Computed values

beta-NiZn (Pm-3m) by DFT-PBEsol => near-Fermi-level density of states (DOS, window half-width ≈ 0.2 eV) 0.604 states/eV per atom, average Fermi velocity 4.387 10⁵ m/s
InAlPSb (R3m), -1% uniaxial strain along [11-20] by MACE-MPA-0+D3(BJ) (machine-learned potential) (remark: without LO-TO splitting) => highest Γ-point phonon frequency 429 cm^-1
ZrTi3Si3Ge (Pm), +1.2% biaxial strain in the (001) plane by DFT-r2SCAN => longest Zr–neighbour distance in the first coordination sphere 2.941 angstrom, out-of-plane strain normal to (001) -0.995 %
ZrWC (Ima2) by RPBE => calculated bandgap energy 0.00 eV
GeSi5 (P3m1) by DFT-HSE06 => calculated minimum vertical band gap 2.026 eV
Hg3S2Se (P3m1) by DFT-PBE => bulk modulus B0 47 GPa
GaAl3B2As6 (Cm), -1.5% biaxial strain in the (001) plane by revPBE => hole effective mass mh* harmonically averaged over directions 0.230 m₀
RhIrO4 (Pmn21) by RPBE => calculated bandgap energy 0.00 eV
Li2FeNi3O8 (R-3m) by DFT (LDA) => length of lattice vector a 5.605 angstrom, unit cell dimension c 13.63 angstrom, crystal density 5.019 g/cc, mean nearest-neighbour (NN) spacing 1.873 angstrom, shortest O–neighbor distance in the first coordination shell 1.863 angstrom, longest O–neighbour distance in the first coordination sphere 1.904 angstrom
Zn7S6Se (Imm2), -0.5% biaxial strain in the (001) plane by DFT-r2SCAN => mean atomic volume 19.9 Å³/atom
CoPtNi (Imm2), +0.75% uniaxial strain along [100] by vdW-DF-cx => near-Fermi-level density of states (DOS, window half-width ≈ 0.2 eV) 0.964 states/eV per atom, average Fermi velocity 3.192 10⁵ m/s, spin polarisation in the vicinity of the Fermi level -61.50 %, largest on-site spin moment 1.800 μB
SnSi5Ge6 (P-4m2), +1.12% shear strain between [110] and [001] by GFN1-xTB (tight binding) => calculated minimum vertical band gap 0.300 eV
rhombohedral barium metatitanate (R3m), -1.6% uniaxial strain along [0001] by rigid-ion Morse (force field) (remark: doubtful) => mean atomic volume 12.7 Å³/atom [measured: unstrained BaTiO3 (R3m): volume = 12.84 Å³/atom (diffraction)]
MnCuCd2 (P4/mmm) by DFT-PBE => near-Fermi-level density of states (DOS, window half-width ≈ 0.2 eV) 0.617 states/eV per atom, spin polarisation in the vicinity of the Fermi level -50.96 %, largest on-site spin moment 3.720 μB
PbFe2SnO6 (P4/mmm) by DFT-PBE (remark: doubtful) => near-Fermi-level density of states (DOS, window half-width ≈ 0.2 eV) 0.360 states/eV per atom
In3AlN4 (Pm), +3% biaxial strain in the (001) plane by DFT-PBEsol => strain-induced change in total energy 19.32 meV per atom, mean in-plane stress σ∥ (positive = tensile) 7.306 GPa
Sr2ZrTiO6 (P4mm) by DFT-PBE (remark: without LO-TO splitting) => highest Γ-point phonon frequency 764 cm^-1
FeAuNi2 (Pmma) by DFT-PBEsol => magnetization M 1.10 Bohr magnetons per atom
3R-MoS2 (R3m), at 2 GPa by GFN1-xTB (tight binding) (remark: doubtful: it relaxed to a cell whose proportions differ from the given one's by over 8%) => mean atomic volume 17.2 Å³/atom [measured: MoS2 (R3m) at ambient pressure: volume = 17.61 Å³/atom (diffraction)]
ω-titanium by DFT-PBEsol => mean atomic volume 16.4 Å³/atom [measured: Ti (P63/mmc): volume = 17.66 Å³/atom (diffraction)]
caesium tetrachloromercurate (Cs2HgCl4) (P21) by PET-OMat-S (machine-learned potential) => mean atomic volume 40.9 Å³/atom [measured: Cs2HgCl4 (Pnma): volume = 35.38 Å³/atom (diffraction)]
LaNiGa2 (Cmmm) by DFT-r2SCAN => near-Fermi-level density of states (DOS, window half-width ≈ 0.2 eV) 0.653 states/eV per atom
GaInO3 (Cm) by PBE0@PBE => calculated minimum vertical band gap 3.576 eV [measured: GaInO3 (β-Ga2O3 type, C2/m): band gap = 3.3 eV (approximate)]
Pb3ZrHf2O9 (P4/mmm) by SevenNet-0 (machine-learned potential) => E_form -2.52 eV per atom
ordered InTe0.5Se0.5 (R3m) by PBE+D3(BJ) => bulk modulus B0 25 GPa
ordered Sn0.5Ge0.5Se, 2D form, -1% uniaxial strain along a shortest lattice vector by DFT-PBE (remark: doubtful) => electron affinity 3.75 eV
HfMoTiN3 (P3m1) by DFT-PBEsol => mean atomic volume 10.2 Å³/atom
Y2Sc2GaN5 (Cm) by revPBE => hole effective mass mh* harmonically averaged over directions 0.608 m₀
MnP-type FeP (Pnma), -1.5% biaxial strain in the (001) plane by DFT-PBE => length of lattice vector a 5.082 angstrom, unit-cell parameter b 3.003 angstrom, unit cell dimension c 5.828 angstrom, crystal density 6.484 g/cc, mean nearest-neighbour (NN) spacing 2.218 angstrom, shortest P–neighbor distance in the first coordination shell 2.218 angstrom [measured: FeP (orthorhombic MnP-type, Pnma): a = 5.197, b = 3.099, c = 5.794 Å (300 K, Pnma setting, diffraction, on the paper's own axes); unstrained FeP (orthorhombic, Pnma): density = 6.07 g/cm³]
FeNiB2 (Amm2), -0.5% biaxial strain in the (001) plane by DFT (LDA) => near-Fermi-level density of states (DOS, window half-width ≈ 0.2 eV) 0.440 states/eV per atom, average Fermi velocity 3.151 10⁵ m/s, spin polarisation in the vicinity of the Fermi level 5.72 %, largest on-site spin moment 1.063 μB
InAl5Sb6 (P31m), -1.2% biaxial strain in the (10-10) plane by DFT-PBE => calculated bandgap energy 0.69 eV
Pb2HfTiO6 (R3m) by LAK => E_form -2.81 eV per atom